Calculated properties

HSE06@PBE run on fluorite calcium fluoride finished: calculated max. energy gap near E_F = 9.486 eV, calculated energy separation between the highest filled and lowest empty states = 9.486 eV; vs expt.: band gap = 12.0 eV (fluorite)
GGA-PBEsol run on In6AsSb5 (P3m1, no. 156), neutral In vacancy (V_{In}) (site 1 of 6), simulation box of 36 atoms (remark: doubtful: the moment doesn't fit the electron count, so bands are partly filled on this k-mesh) finished: net spin magnetic moment per cell = 0.745 μ_B, largest local magnetic moment (spin contribution) = 0.052 μ_B
LDA run on InGaSe2 (P63mc, no. 186), Ge on the Ga site (Ge_{Ga}), doped at 1 in 8, biaxially strained by -1.5% in the (0001) plane (remark: doubtful: it includes the strain energy of another functional's geometry) finished: ΔE_sub = 1.43 eV
WC run on Nb (Im-3m) finished: average DOS within approximately ±0.4 eV of the Fermi level = 1.320 states/eV per atom
LDA run on yttrium tetraboride (YB4) (P4/mbm, no. 127) finished: lattice constant a = 7.016 Å, lattice parameter c = 3.962 Å, D_calc = 4.501 g/cm3, mean nearest-neighbour (NN) spacing = 1.878 Å, closest atom–atom distance = 1.610 Å; vs expt.: a = 7.111 Å (UB4 type, single crystal, 298 K), density = 4.32 g/cm³ (UB4 type, X-ray density)
GGA-PBEsol run on Ni2CuZn3 (P4/mmm, no. 123), (110) surface, d_slab = 5.7 Å finished: work function = 4.61 eV
PET-OMat-S (machine-learned potential) run on PtPdSi2 (Pmc21, no. 26) finished: volume = 15.2 Å^3/atom
GGA-PBEsol run on tungsten disulphide (WS2), isolated sheet finished: calculated electronic band gap = 1.94 eV
MACE-MPA-0 (machine-learned potential) run on Al3InSb4 (P-43m, no. 215) finished: volume = 31.3 Å^3/atom
GGA-PBEsol run on InGaS3 (R32, no. 155), (10-10) surface, d_slab = 3.7 Å finished: electron affinity χ = 4.41 eV
HSE06@PBE run on LiNbO3-type lithium tantalate, (11-20) surface, d_slab = 10.4 Å finished: electron affinity χ = 2.59 eV
LDA run on 4H-NbSe2 (P-6m2), sheet, 4 layers finished: work function = 5.91 eV; vs expt.: NbSe2 (P63/mmc): work function = 5.9 eV
GGA-PBEsol run on ScZnAlO4 (R3m, no. 160) (remark: doubtful) finished: m_h* (harmonic average over directions) = 1.753 m_0
PET-MAD-S 1.6 (machine-learned potential) run on BeCdSn2P4 (I-4, no. 82) finished: volume = 22.6 Å^3/atom
MACE-MPA-0 (machine-learned potential) run on Ta6GaGe (Pm-3, no. 200) finished: mixing energy relative to Ta3Ge and Ta3Ga in the Pm-3n structure = -4.212 meV/atom
r²SCAN+D4 run on antimony(III) sulfide (Sb2S3) (R-3m, no. 166), isolated sheet, 3-layer finished: conduction-band effective mass = 0.16 m_0
r²SCAN run on InGaTe2 (R-3m, no. 166), Pb on the In site (Pb_{In}), site fraction 1/7 (remark: doubtful: it includes the strain energy of another functional's geometry) finished: ΔE_sub = 0.20 eV
PBE0@PBE run on SnPbGeSiO8 (P2) finished: calculated electronic band gap = 3.22 eV
HSE06 run on B2NP (P3m1, no. 156), (11-20) surface, d_slab = 8.6 Å finished: calculated smallest direct gap = 1.677 eV
GGA-PBEsol run on TaNb2V2N5 (P3m1, no. 156), Cr on the vanadium site (Cr_{V}) (site 2 of 2), Cr doping level: 25% (remark: doubtful: the average over energy may be far from the value at the Fermi level itself, and can even change the other way) finished: average DOS within approximately ±0.4 eV of the Fermi level = 0.264 states/eV per atom
PBE+U run on WMoN2 (P3m1) finished: average DOS within approximately ±0.4 eV of the Fermi level = 0.345 states/eV per atom
GGA-PBE run on WMoO6 (Pm, no. 6), isolated sheet, layer count 1 (remark: doubtful) finished: electron affinity χ = 7.65 eV
PW91 run on FePtGa2 (P4/mmm), (110) surface, 6.3 Å film (remark: doubtful) finished: average DOS within approximately ±0.2 eV of the Fermi level = 1.015 states/eV per atom
WC run on CsCl-type MgPd (Pm-3m, no. 221) (remark: doubtful: it includes the strain energy of another functional's geometry) finished: formation energy per atom = -0.71 eV atom⁻¹